GaAlN₂ [P3m1, no. 156], P3m1 ordered phase, 33% dissimilar pairs; PBE; volume: 11.2 Å³/atom
VSnS4 [P3m1], -0.75% biaxial strain in the (0001) plane; HSE06; net magnetic moment: 0.17 μB/atom
SiC [P-6m2]; r2SCAN (remark: doubtful: it includes the strain energy of another functional's geometry); energy relative to the R3m structure: 1479 meV/atom
BaTiO₃ [Amm2, no. 38]; rigid-ion Morse (force field); energy relative to the P4mm structure: 0.00 meV/atom
Cu; LAK; density of states within about 0.2 eV of the Fermi level: 0.290 states/eV per atom; mean Fermi velocity: 11.46 10⁵ m/s
cubic perovskite GeTiO₃; SevenNet-l3i5 (machine-learned potential); bulk modulus: 200 GPa
Mg₃Ag₁₃ [P4mm, no. 99]; PET-OMAD-S (machine-learned potential); elastic constant C44: 51.62 GPa; Poisson's ratio (Hill average): 0.321; longitudinal speed of sound in a polycrystal: 4.006 km/s; transverse speed of sound in a polycrystal: 2.057 km/s; elastic Debye temperature: 267.6 K
MnFe₂Ni₉ [P-3m1, no. 164]; PBEsol; density of states within about 0.4 eV of the Fermi level: 0.845 states/eV per atom; spin polarisation near the Fermi level: -34.23 %; largest spin moment on one atom: 3.168 μB
TiSiO4 [F-43m]; AM05; bulk modulus: 115 GPa
YZnIn [Imma, no. 74], +3% axial strain in the [010] direction; revPBE; calculated band gap: 0.00 eV
LiH [Fm-3m]; PBEsol; volume: 7.8 Å³/atom; vs expt.: volume = 8.45 Å³/atom (diffraction)
orthorhombic GeS [Pnma, no. 62]; optB88-vdW; volume: 22.4 Å³/atom; vs expt.: volume = 20.48 Å³/atom (diffraction)
HfSi3O8 [P3m1]; PBEsol; density: 2.732 g/cm³; mean distance to the nearest neighbour: 1.638 Å; lattice constant a: 5.439 Å; lattice constant c: 9.269 Å; mean distance from the Hf site to its 4 nearest neighbours: 1.904 Å
FePd [R-3m, no. 166], at a pressure of 1.5 GPa; LDA; density of states within about 0.2 eV of the Fermi level: 0.848 states/eV per atom; mean Fermi velocity: 3.916 10⁵ m/s; spin polarisation near the Fermi level: -62.83 %; largest spin moment on one atom: 2.800 μB; vs expt.: FePd (CuAu type, P4/mmm) at ambient pressure: ordered moment = 2.9 μB (for Fe, ordered state)
Ge₅Si₃ [P3m1, no. 156], +3.6% strain along [1-100], no Poisson relaxation; PBE0 (remark: doubtful: the step to a band edge, which was taken from another method's bands, may not hold here); calculated band gap: 0.00 eV
IrCu₂Al [R3m, no. 160], at a pressure of 2.5 GPa; LDA; volume: 12.2 Å³/atom
ScCuOSe [Pmm2, no. 25], using the ScCuOTe cell parameters; PBE0; calculated smallest direct gap: 2.078 eV
Ni5Au7AgIn3 [Amm2]; PBEsol; density of states within about 0.4 eV of the Fermi level: 0.627 states/eV per atom
HfSO₅ [Pnma, no. 62]; PBE0; calculated band gap: 6.52 eV
Li₃N [P6/mmm, no. 191], -1% equibiaxial strain in (0001); PBE (remark: doubtful); static dielectric constant: 10.7; vs expt.: unstrained Li3N (P6/mmm): static permittivity = 6 (along c, infrared reflectivity)
Al₄SbAs₃ [P-43m, no. 215], +0.75% equibiaxial strain in (001); PET-OMAD-S+D3(BJ) (machine-learned potential); energy relative to the unstrained cell: 0.793 meV/atom; mean in-plane stress, positive in tension: 0.698 GPa
GaAlNAs [R3m, no. 160], -0.5% axial strain in the [0001] direction; PBE; density of states within about 0.2 eV of the Fermi level: 0.149 states/eV per atom; energy relative to the unstrained cell: 0.276 meV/atom; uniaxial stress, positive in tension: -0.941 GPa
KAlHf₂O₆ [P4/mmm, no. 123]; r2SCAN; volume: 13.1 Å³/atom
CaMg₂Bi₂ [P-3m1, no. 164]; r2SCAN; shear modulus (Hill average): 26.09 GPa; Young's modulus (Hill average): 63.95 GPa; elastic constant C11: 76.69 GPa; elastic constant C12: 25.78 GPa; elastic constant C13: 19.48 GPa
AgCu2Ge [Pm], -3% uniaxial strain along [010]; PET-OMAD-S (machine-learned potential); volume: 13.9 Å³/atom
In₄GaB₃N₈ [P3m1, no. 156]; r2SCAN; mean electron effective mass: 0.14 m_e
MoP [Cmcm]; r2SCAN; density of states within about 0.2 eV of the Fermi level: 0.568 states/eV per atom; mean Fermi velocity: 5.335 10⁵ m/s
ZrCrN₂ [P-3m1, no. 164]; MACE-MPA-0 (machine-learned potential) (remark: not the ground state); bulk modulus: 189 GPa
Mo2SSe3 [P2/m], +1.5% shear strain between [010] and [001]; r²SCAN+D3(BJ); mean distance to the nearest neighbour: 2.462 Å; shortest distance from Se to its first shell of neighbours: 2.518 Å; longest distance from Se to its first shell of neighbours: 2.534 Å
PbSiO₃ [Pm-3m, no. 221]; PBEsol; shear modulus (Hill average): 129.9 GPa; Young's modulus (Hill average): 325.5 GPa; elastic constant C11: 307.1 GPa; elastic constant C12: 175.3 GPa; elastic constant C44: 204.2 GPa; vs expt.: PbSiO3 (amorphous): Young's modulus = 44.08 GPa
SiGe [P-3m1], +0.8% biaxial strain in the (11-20) plane; BLYP; lowest optical phonon at the zone centre (negative if imaginary): 87.01 cm⁻¹
Hf₂Zr₂C₃N [R-3m, no. 166], -2.4% equibiaxial strain in (0001); LDA; calculated band gap: 0.00 eV